Computed values

## fcc argon, +1.6% (111) biaxial strain, out-of-plane dimension fixed
SCAN+rVV10 results
computed smallest direct gap: 9.512 eV
expt.: unstrained Ar (Fm-3m): band gap 14.2 eV (exciton series limit in absorption and reflection)

## Y2S3 (yttrium sulfide) in Fddd, No. 70
HSE06 hybrid DFT results
computed smallest direct gap: 2.808 eV
median of the energy distribution of optical transitions: 6.841 eV
expt.: Y2S3 (monoclinic, P21/m): band gap 2.58 eV

## indium aluminum oxide InAlO3 in R3c, No. 161, under biaxial strain of -1.5% in the (0001) plane
DD-r2SCANH results
computed smallest direct gap: 5.568 eV

## C4H8N2O2Te in P-1, No. 2
HSE06+D3 results
computed smallest direct gap: 3.054 eV
hole effective mass m_h* harmonically averaged over directions: 2.272 m_0

## sodium thallium indium chloride Na2TlInCl4 in Imma, No. 74, in the Na2TlInBr4 lattice
r2SCAN meta-GGA results
computed smallest direct gap: 3.454 eV

## KAuCdS2 in P2/c, -0.5% uniaxial strain along [100]
vdW-DF results
computed smallest direct gap: 2.662 eV

## double perovskite LiLa2NbO6, uniaxial strain ∥ [001]: +1%
MS2 results
computed smallest direct gap: 3.890 eV

## Ruddlesden–Popper Sr3Ti2O7 in I4/mmm, No. 139
HSE06 hybrid DFT results
computed smallest direct gap: 3.716 eV

## SrBiO3 in P21/c, +1.5% biaxial strain in the (010) plane
mBJ results
computed smallest direct gap: 1.581 eV

## Sc2VAsO8 in Amm2, No. 38, under biaxial strain of +0.75% in the (001) plane
HSE06 hybrid DFT results
computed smallest direct gap: 4.982 eV
median of the energy distribution of optical transitions: 9.657 eV
ΔE vs. the undeformed cell: 0.766 meV atom⁻¹
average of the two in-plane principal stresses (tension taken as positive): 1.427 GPa

## LiBi4Nb3O14 in C2/c, +3% shear strain between [001] and [010]
HSE06 hybrid DFT results
computed smallest direct gap: 4.206 eV
hole effective mass m_h* harmonically averaged over directions: 1.206 m_0
ΔE vs. the undeformed cell: 2.000 meV atom⁻¹
shear stress τ: 1.580 GPa
expt.: unstrained LiBi4Nb3O14 (C2/c): band gap 3.0 eV (UV-visible spectra)

## YAgSe2 in R-3m
TASK results
computed smallest direct gap: 3.070 eV